DFT results

Within DFT-r2SCAN, InAlSb2 (Amm2, #38) is found to have an average volume per atom of 27.1 Å³ per atom. Within DFT-PBE, In3GaP2As2 (Cm) (+1% biaxial strain in the (001) plane) is found to have an average volume per atom of 26.8 Å³ per atom. Within DFT-r2SCAN, HfZrSe4 (R-3m, #166) is found to have an average volume per atom of 22.3 Å³ per atom. orthorhombic platinum silicide was studied in DFT-PBE, where its average volume per atom equals 15.4 Å³ per atom. Experiment gives it a volume of 14.79 Å³/atom (diffraction). LaIn3 (Pm-3m, #221) was studied in MACE-MPA-0 (machine-learned potential), where its average volume per atom equals 27.5 Å³ per atom. V6CoNi6 (R-3m, #166) was studied in DFT-PBE, where its average volume per atom equals 12.0 Å³ per atom. Within DFT-r2SCAN, KTlBr2 (P-3m1, #164) is found to have an average volume per atom of 36.8 Å³ per atom. Within PET-MAD-S 1.6 (machine-learned potential), IrCuAl (C2/m, #12) (at 8 GPa) is found to have an average volume per atom of 12.7 Å³ per atom.